First-principles data

With LDA, we obtain for a (0001) thin film of Al2Cu2Ni (~10 Å thick, indexed on the ordered crystal's axes, outermost Al replaced by In) a WF of 3.91 eV.
Calculations on the (110) facet of WGeAs (No. 12) (slab thickness = 12.1 Å) with PBEsol yield a WF of 4.91 eV.
With HISS, we obtain for a (110) thin film of AlZr3N (thickness ~10 Å, Zn replacing the outermost Al atoms) a WF of 3.19 eV.
Calculations on a (010) thin film of In5P4Sb (t_film ≈ 11 Å, surface ∥ parent {110}_cubic, outermost P → N) with PBEsol yield a WF of 4.46 eV.
With PBEsol, we obtain for the (110) facet of InZn2Mg3 (No. 123) (slab thickness = 4.6 Å) a WF of 3.94 eV.
Calculations on the (10-10) facet of Hf2As (No. 189) (slab thickness = 6.2 Å) with r2SCAN yield a WF of 3.78 eV.
With PBEsol, we obtain for the (11-20) facet of EuRbS2 (No. 166) (slab thickness = 6.2 Å) a WF of 3.93 eV.
With r2SCAN, we obtain for the (110) facet of AuRuTa (No. 107) (slab thickness = 7.0 Å) a WF of 4.87 eV.
With optB88-vdW, we obtain for the (100) facet of In3Zr2Sc (No. 65) (slab thickness = 13.2 Å) a WF of 4.05 eV.
With PBEsol, we obtain for the (010) surface of NiAuSn2 (Pmmn) (9.0 Å film) a WF of 4.53 eV.
Calculations on the (0001) facet of AlCo2Ge2 (No. 164) (slab thickness = 4.7 Å) with PBEsol yield a WF of 4.94 eV.
Calculations on the (101) surface of CuSn4 (P4/nbm) (6.4 Å film) with N12 yield a WF of 3.80 eV.
With rev-vdW-DF2, we obtain for the (100) surface of LaMnSi (P4/nmm) (10.0 Å film) a WF of 3.11 eV. In experiments on LaMnSi (P4/nmm), the work function is 3.2 eV.
Calculations on the (101) facet of delta′-dititanium nitride (slab thickness = 7.4 Å) with HSE06 yield a WF of 2.70 eV.
Calculations on the (110) facet of Cu2PdSc8 (No. 12) (slab thickness = 13.4 Å) with PBEsol yield a WF of 3.16 eV.
Calculations on the (10-11) facet of Cu2Sb3 (No. 167) (slab thickness = 14.0 Å) with HISS yield a WF of 4.64 eV.
With PBEsol, we obtain for the (101) facet of Cu9Ag (No. 83) (slab thickness = 12.2 Å) a WF of 4.49 eV.
Calculations on the (001) facet of Ni8Te (No. 139) (slab thickness = 7.2 Å) with r2SCAN yield a WF of 4.75 eV.
With PBEsol, we obtain for the (110) facet of Zn2Pt3V (No. 123) (slab thickness = 7.8 Å) a WF of 4.92 eV.
Calculations on the (10-11) facet of Ga2InLa4 (No. 166) (slab thickness = 4.5 Å) with r2SCAN yield a WF of 2.36 eV.
With r2SCAN, we obtain for the (001) facet of BiIn2Te (No. 63) (slab thickness = 6.1 Å) a WF of 4.60 eV.
With PBEsol, we obtain for the (100) facet of Al7Ga5 (No. 12) (slab thickness = 19.7 Å) a WF of 4.23 eV.
Calculations on the (100) facet of V3Sc2O8 (No. 12) (slab thickness = 5.0 Å) with PBEsol yield a WF of 1.73 eV.
With HISS, we obtain for the (001) facet of SnAg8 (No. 139) (slab thickness = 4.1 Å) (remark: doubtful) a WF of 4.17 eV.
Calculations on the (11-20) facet of Ge6SiC (No. 160) (slab thickness = 5.7 Å) with rev-vdW-DF2 yield a WF of 4.41 eV.
Calculations on the (11-20) facet of Ti4C2SSe (No. 187) (slab thickness = 8.0 Å) with PBEsol yield a WF of 3.88 eV.
Calculations on the (0001) surface of TaRu3 (P63/mmc) (4.3 Å film) with HSE06 yield a WF of 4.51 eV.
With LDA, we obtain for the (100) facet of Pt2TiScCa (No. 119) (slab thickness = 8.7 Å) a WF of 3.66 eV.
With r2SCAN+SOC, we obtain for the (10-10) facet of Zn6CuPtBa2 (No. 166) (slab thickness = 7.6 Å) a WF of 2.91 eV.
With HSE03, we obtain for the (001) surface of NiCuTe (P4/nmm) (17.3 Å film) a WF of 4.44 eV.
With HSE06, we obtain for the (10-11) facet of Zn2Pt3 (No. 166) (slab thickness = 9.7 Å) a WF of 4.82 eV.
With HSE06, we obtain for the (110) facet of GaNiV (No. 107) (slab thickness = 7.5 Å) a WF of 4.39 eV.